1. W₂S₃Te (P3m1), Vac_S⁰ (site 3 of 3), 24-atom cell: DFT (LDA) (remark: doubtful) M_tot per cell 0.011 μB
2. rock-salt barium monoxide(110) surface (Fm-3m), 7.9 Å film: DFT-PBEsol (remark: doubtful: it includes the strain energy of another functional's geometry) surface energy γ 0.67 J/m2
3. Mo2S3Se (P21/m), sheet, 2 layers: HSE06@PBE calculated min. direct gap 1.991 eV
4. Ba₂TiSnO₆ (barium titanium tin oxide) (Fm-3m): SevenNet-l3i5 (machine-learned potential) ΔEf -2.65 eV atom⁻¹
5. LaBi2Pb (P4/mmm): DFT (LDA) compression modulus 60 GPa
6. Ta₂VN₃ (tantalum vanadium nitride) (P3): DFT-r2SCAN DOS within ~0.4 eV of EF 0.167 states/eV per atom
7. IrPtSi2 (P21/m): DFT-PBE a-axis length 5.473 Å, unit cell dimension b 3.580 Å, lattice parameter c 6.095 Å
8. BaSi₂ (barium disilicide) (I4₁/amd), (110) surface plane, 6.6 Å film: DFT-PBE surface energy γ 0.53 J/m2
9. Ga₄In₂SeS₅, Cd_Ga (site 1 of 4) in a sheet, 1 in 12: DFT-PBE (remark: doubtful) ionization potential 5.96 eV
10. orthorhombic lanthanum tantalate, Hᵢ⁰, 24-atom cell, from the pure elements: DFT (LDA) formation energy E_f 1.27 eV
11. TaW₂N₃ (tantalum tungsten nitride) (P-6m2), Vac_N⁰ (next to 6 W), 24-atom cell, from the pure elements: DFT-r2SCAN formation energy E_f -0.47 eV
12. Pb₂ZrTiO₆ (PZT 50/50) (Pmm2), Vac_O⁰ (next to 2 Zr), 30-atom cell, from the pure elements: revTPSS (remark: doubtful: it includes the strain energy of another functional's geometry) formation energy E_f 5.08 eV
13. Zr₂GeSiO₈ (I-4), Vac_O⁰ (next to 1 Si), 24-atom cell, from the pure elements: DFT-PBEsol formation energy E_f 5.84 eV
14. PdNiGeSi (Pmn21), Ga substituting for Ge, 1 in 8: DFT-PBEsol substitution energy E_sub -0.27 eV
15. cubic indium(III) nitride: SevenNet-l3i5+D3(BJ) (machine-learned potential) mean atomic volume 15.9 Å³ per atom; vs observed: InN (P63mc): volume = 15.39 Å³/atom (diffraction)
16. Na₆AsPSe₈ (P-4): DFT-PBE hole conductivity effective mass (directional harmonic mean) 0.821 m0, ΔH_mix relative to Na₃AsSe₄ (P-421c) and Na₃PSe₄ (P-421c) 0.271 meV per atom
17. PtTe₂ (platinum ditelluride) (P-3m1), I_Te, 1 in 18: optB88-vdW DOS within ~0.4 eV of EF 0.403 states/eV per atom
18. CaAgZn (C2/m), (001) surface, 15.9 Å film: optB88-vdW DOS within ~0.2 eV of EF 0.513 states/eV per atom
19. wolframite-type scandium niobate (P2/c): DFT-HSE06 calculated min. direct gap 5.170 eV; vs observed: optical gap = 4.8 eV (from a fit with excitons, not a Tauc plot, at room temperature, by diffuse reflectance, on a powder)
20. MgCdS₂ (magnesium cadmium sulfide) (P3m1), (11-20) surface plane, 4.1 Å film: revPBE+D3 (remark: doubtful: it includes the strain energy of another functional's geometry) surface energy γ 0.64 J/m2
21. Sb4S4BrI3 (Pm), neutral S vacancy (site 3 of 4), 24-atom cell, from the pure elements: PET-OMAD-S+D3(BJ) (machine-learned potential) formation energy E_f 1.83 eV
22. Mg-Pt-In compound MgPt₂In₃ (R3m), Bᵢ⁰, 24-atom cell, from the pure elements: DFT-PBEsol (remark: doubtful: it includes the strain energy of another functional's geometry) formation energy E_f 2.06 eV
23. cubic rubidium selenide(110) surface, 11.5 Å film: DFT-r2SCAN surface energy γ 0.24 J/m2
24. cubic diamond (carbon), (110) surface plane, 8.8 Å film, hydrogen-capped: RPBE γ (relative to bulk and molecular H₂) -0.731 J/m2
25. Zn₅S₃SeTe (Imm2): PET-MAD-S 1.6+D3(BJ) (machine-learned potential) modulus of rigidity (Hill average) 31.52 GPa, modulus of elasticity (Hill average) 81.96 GPa
26. α-GeSe (Pnma), sheet, 1 layer: HSE06@PBE ionization potential 4.75 eV; vs observed: GeSe (orthorhombic layered, Pnma): ionisation energy = 5.48 eV (XPS)
27. TaC (tantalum monocarbide) (I4/mmm), under -1.6% of biaxial strain in the (001) plane: DFT-PBE a-axis length 3.116 Å, lattice parameter c 4.493 Å
28. WSTe (Cm), sheet, 1 layer: DFT (LDA) (remark: doubtful) ionization potential 5.59 eV
29. Sr₆SnPbO₂ (strontium tin lead oxide) (Fm-3m): MS2 calculated E_gap 0.00 eV
30. Mg3CdZn4Se8 (P3m1): DFT-PBE mean atomic volume 25.6 Å³ per atom
31. Sr-Ca-Hg-Sn compound Sr₃CaHg₂Sn₂ (P-4m2): PET-MAD-S 1.6 (machine-learned potential) ΔEf -0.74 eV atom⁻¹
32. 1T-hafnium disulphide (P-3m1), 2D sheet, 2 layers: DFT-r2SCAN hole conductivity effective mass (directional harmonic mean) 0.272 m0